## BaSn3 (R-3m)
r2SCAN results
volume: 31.8 Å³/atom
measured: BaSn3 (P63/mmc): volume 30.93 Å³/atom (120 K, diffraction)

## ScNi4Cd (F-43m)
r2SCAN results
volume: 13.2 Å³/atom

## K2Ag2F5 (P21/m)
r2SCAN results
largest atomic moment: 0.28 μB
magnetisation: 0.00 T
size of the spin polarisation at Fermi level: 0.0 %
lead of parallel spins over the best other order: -7 meV per magnetic atom

## Ce2AlSi3 (Imm2)
r2SCAN results
largest atomic moment: 0.94 μB
magnetisation: 0.00 T
size of the spin polarisation at Fermi level: 0.0 %
lead of parallel spins over the best other order: -10 meV per magnetic atom

## U2CP (P63/mmc)
r2SCAN results
net magnetic moment: 0.00 μB/atom

## hexagonal zinc telluride (P63mc)
r2SCAN results
net magnetic moment: 0.00 μB/atom

## Ra7Rh2O11 (I4/mmm)
r2SCAN results
volume: 18.4 Å³/atom

## FeAl3O6 (Pc)
r2SCAN+U results
largest atomic moment: 3.90 μB
magnetisation: 0.00 T
lead of parallel spins over the best other order: -106 meV per magnetic atom

## NdHfN2 (R-3m)
PBE results
remark: 4f levels left out
calculated band gap: 0.00 eV

## L10 CrPt
PBE results
net magnetic moment: 0.00 μB/atom

## Mo3Ni3SiP2 (P-62m)
r2SCAN results
volume: 12.2 Å³/atom

## Tl2MnVCl6 (Fm-3m)
PBE results
largest atomic moment: 4.29 μB
magnetisation: 0.00 T
lead of parallel spins over the best other order: -16 meV per magnetic atom

## Mg2MnPI3 (P3m1)
r2SCAN+rVV10 results
calculated least direct gap: 1.45 eV

## beta-brass (CuZn)
r2SCAN results
net magnetic moment: 0.00 μB/atom

## NaTlS2 (I4/mcm)
r2SCAN results
density: 5.20 g/cm³
energy above competing phases: 44 meV/atom
cohesive energy: 2.92 eV/atom

## LiNi3O6 (R3)
r2SCAN+U results
density: 5.33 g/cm³
energy above competing phases: 112 meV/atom
states at Fermi level: 0.26 per eV per atom

## Na2MoCl4 (P4/mmm)
r2SCAN+U+rVV10 results
volume: 24.2 Å³/atom

## Rb2AgFeCl6 (I4/mmm)
r2SCAN+U+rVV10 results
volume: 25.5 Å³/atom

## PbThF6 (P-6)
HSE06 results
calculated least direct gap: 7.32 eV
density: 6.66 g/cm³
energy above competing phases: 11 meV/atom

## LiU(BO3)2 (R-3)
r2SCAN results
remark: the magnetic order is undecided
largest atomic moment: 0.92 μB
magnetisation: 0.11 T
lead of parallel spins over the best other order: 0.0 meV per magnetic atom

## β-HfNBr (R-3m)
HSE06 results
calculated least direct gap: 3.47 eV
density: 7.43 g/cm³
energy above competing phases: 9 meV/atom

## Ba2MnHg2As2O2 (I4/mmm)
r2SCAN results
formation energy: -1.35 eV/atom

## NaAlGeO4 (P2/m)
r2SCAN+rVV10 results
net magnetic moment: 0.00 μB/atom

## Pd3Sn7Sb2 (P-3m1)
PBE results
density: 7.63 g/cm³
energy above competing phases: 24 meV/atom
cohesive energy: 3.49 eV/atom
states at Fermi level: 0.46 per eV per atom

## RbRuCl6 (C2/c)
r2SCAN+rVV10 results
density: 3.27 g/cm³
energy above competing phases: -13 meV/atom
cohesive energy: 3.10 eV/atom

## Li4Ca3V2N6 (C2/m)
r2SCAN+rVV10 results
formation energy: -1.17 eV/atom

## niobium dioxide (P21/c)
r2SCAN+D4 results
volume: 11.7 Å³/atom
measured: NbO2 (I41/a): volume 11.59 Å³/atom (diffraction)

## CsS3I (R3m)
r2SCAN results
net magnetic moment: 0.00 μB/atom

## HB3O5 (P21)
PBE results
volume: 7.2 Å³/atom

## NiCoMnF6 (Cmmm)
r2SCAN+U results
formation energy: -2.54 eV/atom

## Tl3Bi2O4Cl3 (P4/mmm)
r2SCAN+rVV10 results
formation energy: -1.25 eV/atom

## Ni2CrTiO6 (R3)
r2SCAN results
net magnetic moment: 0.20 μB/atom